Q: What does DFT-PBEsol give for alpha-cristobalite-type CO2 (under 9 GPa)?
A: The enthalpy difference with respect to the P6222 structure is -269.4 meV atom⁻¹.

Task: estimate the DFT-PBE result for PtPdSi in No. 189 (-0.5% (0001) biaxial strain).
Answer: density of states N(E) averaged over approximately EF ± 0.2 eV 0.191 states/eV per atom, E_strain 0.431 meV atom⁻¹ and half-trace of the in-plane stress tensor (compression negative) -0.998 GPa

Task: estimate the GFN1-xTB (tight binding) result for Ge2Sn3Si3 in No. 160 (under 0.5 GPa).
Answer: volume 26.3 Å3/atom

Task: estimate the DFT-r2SCAN result for Co2HfSi2 in No. 139 (-1.6% (001) biaxial strain).
Answer: calculated band gap 0.00 eV

Q: What does PET-OMat-S (machine-learned potential) give for Ge2Sn2S3Se in Pm (at 2 GPa)?
A: The volume is 23.2 Å3/atom.

Task: estimate the PET-OMAD-S (machine-learned potential) result for Si2N2O in Cmc21.
Answer: volume 12.0 Å3/atom
When it is measured, the volume is 11.82 Å³/atom (diffraction).

Task: estimate the HSE03 result for SrCaTi2O6 in No. 65 (+2% (001) biaxial strain).
Answer: calculated direct band gap 3.302 eV

Q: What does WC give for NbMoN2 in No. 164?
A: The density of states N(E) averaged over approximately EF ± 0.2 eV is 0.387 states/eV per atom.

Q: What does DFT-PBEsol give for Ga2AlAs3 in No. 44?
A: The lowest Γ-point phonon frequency excluding acoustic modes (imaginary reported as negative) is 73.90 cm-1.

Q: What does HSE06@PBE give for MgCdZnO3 in No. 1 (Cm site ordering, fraction of unlike pairs = 56%)?
A: The calculated band gap is 2.45 eV.

Q: What does DFT-r2SCAN give for Cd3STe2 in No. 8 (under 0.5 GPa)?
A: The volume is 31.4 Å3/atom.

Task: estimate the DFT-PBE result for Nb6InSn in No. 200.
Answer: density of states N(E) averaged over approximately EF ± 0.2 eV 1.464 states/eV per atom

Q: What does DFT-PBE give for TaAl in No. 123 (+1% [001] uniaxial strain)?
A: The calculated band gap is 0.00 eV.
In experiments on unstrained TaAl (phase not stated), the band gap is 0 eV (metallic, no gap).

Q: What does rSCAN give for W4Mo in No. 166 (-1% (0001) biaxial strain)?
A: The density of states N(E) averaged over approximately EF ± 0.2 eV is 0.419 states/eV per atom.

Task: estimate the DFT-PBEsol result for an atomically thin sheet of In8Te4Se3S (in-plane εxx = εyy = +0.75%).
Answer: average electron effective mass 0.18 m0

Task: estimate the SevenNet-0 (machine-learned potential) result for ZnCr2Se4 in Fd-3m (-0.8% uniaxial strain along [111]).
Answer: volume 21.3 Å3/atom